DFT results

calcium metavanadate [C2/c] was studied in r2SCAN+U, where its energy of formation equals -2.7 eV per atom. Measurements on CaV2O6 (C2/m) find a formation enthalpy of -2329.3 kJ/mol (single crystal, 298 K).
W<sub>2</sub>ZrN<sub>4</sub> [P-31m] was studied in r2SCAN meta-GGA, where its bulk modulus equals 263 GPa.
WAl<sub>4</sub>Sc<sub>2</sub>O<sub>12</sub> [R-3] was studied in r2SCAN meta-GGA, where its static permittivity equals 20.
tin arsenide [P6<sub>3</sub>/mmc] (temperature: 300) was studied in Boltzmann equation in r2SCAN+rVV10 (remark: without scattering by electrons), where its mean lattice thermal conductivity in r2SCAN with dispersion forces at 300 K equals 15.8 W/(m K), its lattice thermal conductivity in its worst direction at 300 K by the Boltzmann equation in r2SCAN equals 2.46 W/(m K) and its ratio of the best direction's lattice thermal conductivity to the worst's at 300 K by the Boltzmann equation in r2SCAN equals 9.13.
Within r2SCAN, of the electrons alone, at long wavelengths, Al<sub>9</sub>ScN<sub>10</sub> [P3m1] is found to have a birefringence of 0.022 and a refractive index of 2.131. When Al9ScN10 (alloy, P63mc) is measured, the refractive index is 2.4 (film, 136 nm, at 300 nm, in the basal plane, spectroscopic ellipsometry).
Within anisotropic Eliashberg theory in r2SCAN, Zr<sub>5</sub>PaN<sub>6</sub> [C2/m] is found to have a superconducting temperature by anisotropic Eliashberg theory in r2SCAN of 7.2 K.
Within r2SCANh, Li2HfMoO6 [R3] is found to have a computed least direct gap of 3.88 eV, a density of 6.06 g/cm³ and an energy above competing phases of 99 meV/atom.
Within r2SCAN meta-GGA, AlMg [Pm-3m] is found to have a density of 2.26 g/cm³, a cohesive energy of 2.58 eV/atom and a states at Fermi level of 0.338 per eV per atom.
Within r2SCAN meta-GGA, chalcopyrite BeCN<sub>2</sub>(110) surface [I-42d] is found to have an ionization potential of 6.4 eV.
Within Boltzmann equation in r2SCAN, AuAlO2 [R-3m] (temperature: 300) is found to have a mean lattice thermal conductivity in r2SCAN at 300 K of 38.2 W/(m K), a lattice thermal conductivity in its worst direction at 300 K by the Boltzmann equation in r2SCAN of 34.64 W/(m K), a ratio of the best direction's lattice thermal conductivity to the worst's at 300 K by the Boltzmann equation in r2SCAN of 1.15, a mean width of the phonons, as a share of their frequency, at 300 K by the Boltzmann equation in r2SCAN of 0.79 % and a share of the lattice thermal conductivity that is tunnelling between modes at 300 K by the Boltzmann equation in r2SCAN of 0.39 %.
(PH<sub>4</sub>)Cl·3HF [P1] was studied in r2SCAN+rVV10, where its energy of formation equals -1.0 eV per atom.
orthorhombic aluminum molybdate was studied in r2SCAN meta-GGA, where its density equals 3.42 g/cm³, its energy above competing phases equals -28 meV/atom and its cohesive energy equals 5.88 eV/atom.
Within r2SCAN meta-GGA, Be2GeO4 [Pc] is found to have a net moment of 0.0 μB per atom.
Within r2SCAN meta-GGA, SnAl<sub>2</sub>ZnSb<sub>4</sub> [P-42m] is found to have a net moment of 0.0 μB per atom.
The (111) surface of Fe2MnSi [Fm-3m] was studied in r2SCAN meta-GGA, where its surface energy equals 2.4 J/m².
Within r2SCAN+U, Ni<sub>3</sub>Hg<sub>2</sub>TeO<sub>8</sub> [P2/c] is found to have a net moment of 0.0 μB per atom.
InCd<sub>2</sub>CuS<sub>4</sub> [I-4] was studied in r2SCAN+rVV10, where its energy of formation equals -0.7 eV per atom.
Within r2SCAN meta-GGA, Al<sub>4</sub>GaN<sub>5</sub> [P3m1] is found to have a density of 3.88 g/cm³, an energy above competing phases of 4 meV/atom and a cohesive energy of 5.55 eV/atom.
Within r2SCAN meta-GGA, NiBeSi [P4/nmm] is found to have a volume of 11 Å³ per atom.
digallium pentatelluride(010) surface [Pnnm] was studied in r2SCAN+rVV10, where its surface energy equals 0.2 J/m².
Within r2SCAN meta-GGA, Cd<sub>5</sub>GeAs<sub>2</sub>S<sub>4</sub> [P-4m2] is found to have a bulk modulus of 60 GPa.
Within r2SCAN meta-GGA, the (11-1) surface of BaRu2O8 [C2/m] is found to have a surface energy of 0.2 J/m².
Ti<sub>4</sub>MgN<sub>5</sub> [I4/m] was studied in DFT (PBEsol), where its computed band gap equals 0.0 eV.
Ti<sub>2</sub>Mg<sub>3</sub>Lu<sub>2</sub>GeO<sub>12</sub> [I4<sub>1</sub>/acd] was studied in MPB, on r2SCAN with the gap of HSE06, where its shortest wavelength at which a waveguide's dispersion is anomalous equals 588 nm.